At the HSE level, BaRaPd2O6 (P3m1, No. 156) shows an elastic constant C13 of 21.01 GPa, an elastic constant C33 of 212.9 GPa, an elastic constant C44 of 11.22 GPa, a Poisson's ratio (Hill average) of 0.314, a longitudinal speed of sound in a polycrystal of 3.787 km/s and a transverse speed of sound in a polycrystal of 1.973 km/s.

At the r²SCAN level, Heusler TiCo2Al (Fm-3m, No. 225) (+1.2% biaxial strain in the (001) plane) shows a lowest optical phonon at the zone centre (negative if imaginary) of 226.7 cm⁻¹.

At the HSE level, inverse perovskite Sc3InN (-3.6% uniaxial strain along [110], other dimensions held) (remark: without LO-TO splitting) shows a highest zone-center phonon frequency of 530 cm-1.

At the r2SCAN+D3(BJ) level, Sn3SeS5 (R3, No. 146) shows a volume of 23.6 Å³/atom.

According to TM, ReFe4 (I4/mmm) has a formation energy of 0.01 eV/atom.

At the r²SCAN level, Al2CTe (I-42d, No. 122) shows a mean electron effective mass of 0.29 m_e.

At the HSE level, LaAgSSe (R-3m, No. 166) shows a calculated smallest direct gap of 2.586 eV and a hole mass (harmonic mean over directions) of 0.915 m_e.

According to HSE06+D3, LaH2Br (R-3m) (at 3 GPa) has a calculated band gap of 3.23 eV.

At the GGA-PBEsol level, CsK2P (Fm-3m, No. 225) (on the lattice of RbK2P) shows a lowest optical phonon at the zone centre (negative if imaginary) of 76.06 cm⁻¹, a mean electronic relative permittivity of 6.995, a long-wavelength refractive index (mean over directions) of 2.645 and a birefringence (extraordinary less ordinary index) of 0.000.

According to GGA-PBEsol, TaNbVSi6 (P2) (remark: without LO-TO splitting) has a highest zone-center phonon frequency of 427 cm-1.

According to DFT-LDA, CsCo2P2 (I4/mmm, No. 139) (+0.8% uniaxial strain along [001]) has a calculated band gap of 0.00 eV.

According to GGA-PBEsol, AuIn2SbTe2 (I-4m2, No. 119) has a lowest optical phonon at the zone centre (negative if imaginary) of 21.96 cm⁻¹.

At the r²SCAN level, anti-rutile dititanium nitride (+0.75% uniaxial strain along [110]) shows a volume of 12.3 Å³/atom. In the lab, unstrained Ti2N (P42/mnm) shows a volume of 12.37 Å³/atom (diffraction).

According to DFT-LDA, RuAu5 (Cmmm, No. 65) has a net magnetic moment of 0.00 μB/atom.

According to GGA-PBEsol, AuAlSeS (P2, No. 3) has a hole mass (harmonic mean over directions) of 0.363 m_e, a shear modulus (Hill average) of 29.95 GPa, a Young's modulus (Hill average) of 79.09 GPa, a highest zone-centre vibration of the computed cell of 428.9 cm⁻¹, an energy of mixing from AuAlS2 and AuAlSe2 in the P2/c structure of 7.627 meV/atom and a Poisson's ratio (Hill average) of 0.321.

At the GGA-PBEsol level, NaLuPo2 (R-3m) (+0.8% uniaxial strain along [11-20]) (remark: without LO-TO splitting) shows a highest zone-center phonon frequency of 147 cm-1.

According to HSE, K2TaRuO6 (Fm-3m, No. 225) (remark: doubtful: the cells may be in different spin or electronic states, so their differences needn't come from the stated change) has a calculated band gap of 1.07 eV.

At the PET-OMAD-S (machine-learned potential) level, LaScPt2Zn (I-4m2, No. 119) (-1.5% biaxial strain in the (001) plane) shows a volume of 20.1 Å³/atom.

According to r²SCAN, PtZn3 (Pmm2, No. 25) has a density of 11.53 g/cm³, a mean distance to the nearest neighbour of 2.666 Å, a lattice constant a of 2.800 Å, a lattice constant b of 4.323 Å, a lattice constant c of 4.655 Å and a mean distance from the Zn site to its 12 nearest neighbours of 2.712 Å.

At the PET-OMat-S (machine-learned potential) level, TiNbPtAl3 (Amm2) shows a lowest optical phonon at the zone centre (negative if imaginary) of 118.9 cm⁻¹.

At the r²SCAN level, Pd3In (Pm-3m, No. 221) shows a bulk modulus of 162 GPa.

According to mBEEF, ZrRhAs (F-43m) has a volume of 18.3 Å³/atom.

At the MACE-MPA-0 (machine-learned potential) level, Al2CO (aluminum monoxycarbide) (P-4m2, No. 115) (+4.5% biaxial strain in the (001) plane) shows a volume of 11.7 Å³/atom.

According to GGA-PBEsol, K2Al2P2S (C2/m) has a static dielectric constant of 11.7.